DFT results

With rev-vdW-DF2, we obtain for Mg2ScPd3 in P4/mmm (under uniaxial strain of -1.5% in the [110] direction) a density of states within about 0.2 eV of the Fermi energy of 0.448 states/eV per atom and a uniaxial stress σ (positive in tension) of -2.050 GPa.

With SevenNet-0 (machine-learned potential), we obtain for NiIn6 in P4/mmm a formation enthalpy of -0.05 eV/atom.

With PBEsol, we obtain for V2Pd in P4/nmm (external pressure of 4 GPa) a cell volume per atom of 13.3 A^3/atom.

As measured, Pt3Sn (Pm-3m) has a formation enthalpy of -200 kJ/mol, or -0.52 eV per atom (give or take 0.022, at 298 K, by direct calorimetry). Calculations on Cu3Au-type Pt3Sn with r2SCAN yield a formation enthalpy of -0.39 eV/atom.

Calculations on BaPtZn3 in I4mm with PBEsol yield a frequency of the lowest Γ-point optical mode (negative values denote imaginary frequencies) of 62.80 cm^-1.

With PBEsol, we obtain for Au2In2SnSb in R3m a frequency of the lowest Γ-point optical mode (negative values denote imaginary frequencies) of 32.01 cm^-1, a basal-plane resistivity due to electron-phonon scattering at 300 K of 18.51 μΩ cm, a 300 K lattice-scattering resistivity along c of 20.38 μΩ cm, a λ_ep of 0.531 and an electron mean free path λ (300 K) of 8.022 nm.

With PET-OMAD-S (machine-learned potential), we obtain for PdGa7 in Fm-3m a C11 of 74.87 GPa, a C12 of 77.76 GPa and a C44 of -7.01 GPa.

Calculations on Hf4In2CO in P-3m1 with PBEsol yield a C33 of 230.0 GPa, a C44 of 77.45 GPa, a Poisson's ratio (Voigt–Reuss–Hill average) of 0.268, a polycrystalline longitudinal sound velocity of 4.529 km s⁻¹, a S-wave velocity of the polycrystalline material of 2.550 km s⁻¹ and a Debye temperature derived from elastic moduli of 329.6 K.

With PET-OMat-S (machine-learned potential), we obtain for Ba2MgS3 in P-3m1 a formation enthalpy of -1.74 eV/atom.

Calculations on LaAgOSe in P4/nmm (+2% uniaxial strain along [001]) with MACE-MPA-0 (machine-learned potential) yield a strain-induced change in total energy of 1.423 meV per atom and a uniaxial stress σ (positive in tension) of 1.144 GPa.

With PBEsol, we obtain for Na3In3Se4S2 in C2/m a cell volume per atom of 22.9 A^3/atom.

Calculations on Al4P2AsSb in Amm2 (biaxial ε_∥ = -0.75%, (001) plane) with PET-OMat-S+D3(BJ) (machine-learned potential) yield a directionally averaged lattice thermal conductivity κ_L at 300 K of 26.43 W/m·K and an average κ_L at 300 K (isotopically pure) of 26.76 W/m·K.

With EV93, we obtain for Rb2ZnI3Cl in Immm an average high-frequency dielectric constant of 3.533 and a directionally averaged long-wavelength refractive index of 1.880.

Calculations on Co2TiAl in P4/mmm with PBEsol+DMFT yield a maximum long-time d-shell magnetic moment in the paramagnetic phase of 0.286 μB, a maximum instantaneous local moment of a d shell of 1.594 μB and a QP mass enhancement of 1.559.

When unstrained Hf3N4 (I-43d) is measured, the band gap is 2.05 eV (soft X-ray absorption and emission spectroscopy). Calculations on Th3P4-type hafnium(IV) nitride (under uniaxial strain of +3% in the [110] direction) with HSE06 yield a calculated lowest direct bandgap of 1.949 eV.

Calculations on Ca2LaAlN in P4/mmm with r2SCAN yield a cell volume per atom of 24.5 A^3/atom.

With r2SCAN, we obtain for SrPd2In in P6_3/mmc (under uniaxial strain of +0.5% in the [11-20] direction) an average strain perpendicular to the loading direction of -0.182 %.

With PBEsol+DMFT, we obtain for YCo4Ga in F-43m (-1% uniaxial strain along [001]) a maximum long-time d-shell magnetic moment in the paramagnetic phase of 0.667 μB, a maximum instantaneous local moment of a d shell of 1.557 μB and a QP mass enhancement of 2.143.

Calculations on Sr4Te3S in Pm-3m with PET-OMat-S+D3(BJ) (machine-learned potential) yield a formation enthalpy of -1.84 eV/atom.

Calculations on Bi2VSbO8 in I-4 with HSE06 yield a calculated bandgap of 3.70 eV.

With AK13, we obtain for Y2ScInN4 in Pmmm an average electron effective mass of 0.29 m_e.

Calculations on Pd3Cd in Pm-3m with vdW-DF3-opt1 yield a cell volume per atom of 15.6 A^3/atom.

With optPBE-vdW, we obtain for Al2Te2BrI in Cm a B_0 of 12 GPa.

With PBEsol, we obtain for VWAl in I4mm a B_0 of 193 GPa.

With r2SCAN, we obtain for CaLa2In in P4/mmm a density of states within about 0.2 eV of the Fermi energy of 1.312 states/eV per atom, a Fermi-surface average of v_F of 2.483 10⁵ m/s, a direction-averaged Drude plasma frequency of 2.812 eV, an intraband plasma energy for polarisation parallel to the basal plane of 3.135 eV, a ħω_p,c of 2.014 eV and a ρ × λ (directional average) of 17.60 10⁻¹⁶ Ω m².

Calculations on Ga5Sb3Se3 in Pmm2 with GLLB-SC yield a calculated bandgap of 0.41 eV.

Calculations on Hf4CuGa in I422 (at the lattice parameters of Ta4CuGa) with r2SCAN (remark: without LO-TO splitting) yield a highest-frequency Γ mode without LO–TO splitting of 283 cm^-1.

Calculations on NaIrS2 in P-3m1 with GAM yield a formation enthalpy of -0.46 eV/atom.

Experimentally, unstrained KH (Fm-3m) has a volume of 23.15 Å³/atom (diffraction). With PET-OMat-S+D3(BJ) (machine-learned potential), we obtain for CsCl-type potassium hydride (biaxial ε_∥ = +2.4%, (001) plane) a cell volume per atom of 19.5 A^3/atom.

With r2SCAN+D3(BJ), we obtain for Al3GaP2As2 in Amm2 an ε(0) of 10.4.

Calculations on AlB3N4 in P-4m2 (biaxial ε_∥ = +1.2%, (001) plane) with r2SCAN yield a cell volume per atom of 7.0 A^3/atom.

Calculations on NaCa2CsCl6 in R3 (on the lattice of NaSr2CsCl6) with HSE06 yield a calculated bandgap of 6.30 eV.